Task: estimate the r2SCAN result for ZnSn4O2(BO3)2 [P-4].
Answer: volume per atom 17 Å³/atom

Task: estimate the r2SCAN result for KCuZrTe3 [Cmcm].
Answer: volume per atom 30 Å³/atom

Task: estimate the r2SCAN+rVV10 result for HgVO3 [P2_1/c].
Answer: volume per atom 14 Å³/atom

Q: What does PBEsol give for La4Sb3 [I4/mmm]?
A: The volume per atom is 33 Å³/atom.
In experiments on La4Sb3 (I-43d), the volume is 32.08 Å³/atom (diffraction).

Task: estimate the PBEsol result for YSc3B2 [P6/mmm].
Answer: volume per atom 18 Å³/atom

Q: What does r2SCAN+rVV10 give for PdSeO3 [C2/m]?
A: The volume per atom is 15 Å³/atom.
Measurements on PdSeO3 (P21/m) find a volume of 15.14 Å³/atom (193 K, diffraction).

Q: What does r2SCAN+rVV10 give for TlFeS2 [C2/m]?
A: The volume per atom is 23 Å³/atom.
In experiments on it, the volume is 23.69 Å³/atom (diffraction).

Task: estimate the r2SCAN result for perovskite NaMgH3.
Answer: volume per atom 11 Å³/atom
Experimentally, it has a volume of 11.38 Å³/atom (diffraction).

Task: estimate the r2SCAN+rVV10 result for BaSrPt2 [P-6m2].
Answer: volume per atom 29 Å³/atom

Task: estimate the HSE06+D3 result for BiSBr [Pmmn].
Answer: volume per atom 29 Å³/atom
Experiment gives BiSBr (Pnma) a volume of 26.00 Å³/atom (diffraction).

Q: What does r2SCAN give for LiAgAl2 [Fm-3m]?
A: The volume per atom is 15 Å³/atom.

Q: What does r2SCAN give for Bi(CO3)F [P-6m2]?
A: The volume per atom is 17 Å³/atom.

Task: estimate the vdW-DF-cx result for SnS [Pnma].
Answer: volume per atom 24 Å³/atom
Measurements on it find a volume of 24.54 Å³/atom (diffraction).

Task: estimate the r2SCAN result for Li2TiWO6 [Pnn2].
Answer: volume per atom 10 Å³/atom

Task: estimate the r2SCAN+rVV10 result for orthorhombic BaCl2 [Pnma].
Answer: volume per atom 29 Å³/atom
Experiment gives it a volume of 29.24 Å³/atom (diffraction).

Task: estimate the r2SCAN+U result for RbK2CoF6 [R-3m].
Answer: volume per atom 19 Å³/atom

Task: estimate the r2SCAN result for MoBeB [Cmcm].
Answer: volume per atom 10 Å³/atom

Q: What does r2SCAN+D4 give for Y2PtN2 [I4/mmm]?
A: The volume per atom is 15 Å³/atom.

Task: estimate the r2SCAN result for La5LuIn2 [Pmmm].
Answer: volume per atom 32 Å³/atom

Q: What does r2SCAN give for Cs2CuP [Cmcm]?
A: The volume per atom is 33 Å³/atom.

Task: estimate the HSE06 result for LuNbO4 [I4_1/amd].
Answer: volume per atom 14 Å³/atom

Q: What does r2SCAN give for SrPt3Sb [P4mm]?
A: The volume per atom is 21 Å³/atom.

Q: What does r2SCAN+rVV10 give for Sn4As3I [R-3m]?
A: The volume per atom is 27 Å³/atom.

Q: What does r2SCAN give for TlSeH [Cmc21]?
A: The volume per atom is 25 Å³/atom.